Computed values

We ran r²SCAN on Mg3Ta2Al18(1 1 1) (Fd-3m) (terminated by Mg over 3 Al and, on the other side, terminated by 3 Al over 3 Al and 6 Al) and found that its average surface energy of the two slab faces is 1.15 J m-2 and its azimuthally averaged mean surface stress (tensile > 0) is 2.1 N/m.
We ran r²SCAN on Mg2Rh3Te(10-10) (P-3m1) (terminated by MgRh over RhTe) and found that its surface relaxation Δz of the outer Mg atoms (relative to the slab center, outward positive) is -0.01 Å and its surface relaxation Δz of the outer Rh atoms (relative to the slab center, outward positive) is -0.36 Å.
When Co replacing Si (Co_Si) in beta-SiC is calculated with HSE06, the photoluminescence linewidth at room temperature for recombination of a conduction-band electron with the defect in charge state +1 is 0.45 eV.
We ran r2SCAN with HSE06 band edges on an In vacancy (V_In) in InSbO4 (P2_1/c) and found that its 0–0 transition energy for hole capture starting from charge state -1 is 1.43 eV, its Franck–Condon shift for hole capture at charge -1 is 0.74 eV, its average vibrational quantum for hole capture by a center of charge -1 is 17 meV, its Huang–Rhys factor (lower bound) for hole capture in the -1 charge state is 44.3, its classical hole capture barrier (q = -1) is 0.16 eV and its emission peak energy for radiative hole capture in charge state -1 is 0.69 eV.
We ran r2SCAN with HSE06 band edges on O replacing N (O_N) in BeAl2SiN4 (I-42m) (at the defect's most favorable μ limit) and found that its defect formation energy of the +1 charge state for E_F at the valence band edge is -2.64 eV, its defect formation energy of the 0 charge state for E_F at the valence band edge is 1.98 eV and its defect formation energy of the -1 charge state for E_F at the valence band edge is 7.28 eV.
When the (10-10) surface of MgCr6P4 (P-6m2) (ending in Mg over 2 Cr) is calculated with r²SCAN, the work function is 3.84 eV.
In the lab, AlF3 (R-3c) shows a volume of 10.92 Å³/atom (diffraction). When ReO3-type AlF3 is calculated with r²SCAN, the average volume per atom is 11.6 Å³ per atom.
When C on O's site in BaSi2O5 (Pnma) (site 4c at 0.34 0.25 0.04) is calculated with HSE06, the transition level ε(2+/+) measured from the VBM is 0.90 eV, the transition level ε(2+/+) measured down from the CBM is 5.70 eV, the transition level ε(+/0) measured from the VBM is 0.95 eV, the donor ionization energy (+/0) is 5.65 eV, the acceptor ionization energy (0/-) is 3.66 eV and the transition level ε(0/-) measured down from the CBM is 2.95 eV.
We ran HSE06 on the (110) surface of CdIn2SiAs4 (I-42m) (ending in As over 2 In, from the bulk band edges) and found that its ionization energy is 5.28 eV.
When the H interstitial (H_i) in AgBi4F13 (I-4) is calculated with HSE06, the transition level ε(+/-) measured from the VBM is 3.64 eV and the transition level ε(+/-) measured down from the CBM is 2.02 eV.
When S on the Zn site (S_Zn) in Zn2SeS (P3m1) (1b position, (x, y, z) = (1/3, 2/3, 0.48), growth chemical potentials giving the defect its lowest E_form) is calculated with r2SCAN with HSE06 band edges (remark: further charges may be stable), the defect formation energy of the 0 charge state for E_F at the valence band edge is 2.57 eV, the defect formation energy of the -1 charge state for E_F at the valence band edge is 3.64 eV and the defect formation energy of the -2 charge state for E_F at the valence band edge is 5.53 eV.
We ran r²SCAN on Y6Ni20P13(21-30) (P-6) (terminated by YNiP over NiP and P) and found that its work function is 4.19 eV.
We ran r²SCAN on a self-trapped electron in CdGaPS (R3m) (remark: no self-trapped carrier was found) and found that its E_ST is 0.00 eV.
When Cu3Ga2(SeO3)6(0 0 1) (P2_1/c) (terminated by O (out of SeO) over a half-occupied layer of O, Se (out of SeO) and 2 O) is calculated with r²SCAN, the surface energy per unit area is 0.50 J m-2.
We ran r²SCAN on the (001) surface of NdNi2Si2 (I4/mmm) (ending in half a plane of Nd over Si) and found that its work function is 2.39 eV.
When Mg replacing Ho (Mg_Ho) in Ho2Si4CN6 (P2_1/c) (Wyckoff site 4e at 0.17, 0.07, 0.91, growth conditions giving the lowest defect formation energy) is calculated with r2SCAN with HSE06 band edges (remark: further charges may be stable), the defect formation energy of the 0 charge state for E_F at the valence band edge is 2.52 eV and the defect formation energy of the -1 charge state for E_F at the valence band edge is 3.33 eV.